Formula & Symmetry & lab value & Functional & Remark & Mean atomic volume [A^3/atom] \\
\hline
monoclinic TlIn$_{7}$Te$_{4}$ & Cm & - & PET-OMAD-S (machine-learned potential) & - & 30.5 \\
tetragonal Mg$_{2}$PdBi & P4/mmm & - & PET-OMat-S (machine-learned potential) & doubtful: it relaxed to a cell whose proportions differ from the given one's by over 8% & 22.0 \\
orthorhombic TaPt$_{2}$ & Immm & TaPt2 (Cmcm): volume 15.90 Å³/atom (diffraction) & DFT-PBEsol & - & 15.6 \\
tetragonal ScMn$_{2}$Ga$_{4}$ & I4/mmm & - & DFT (r2SCAN) & - & 15.6 \\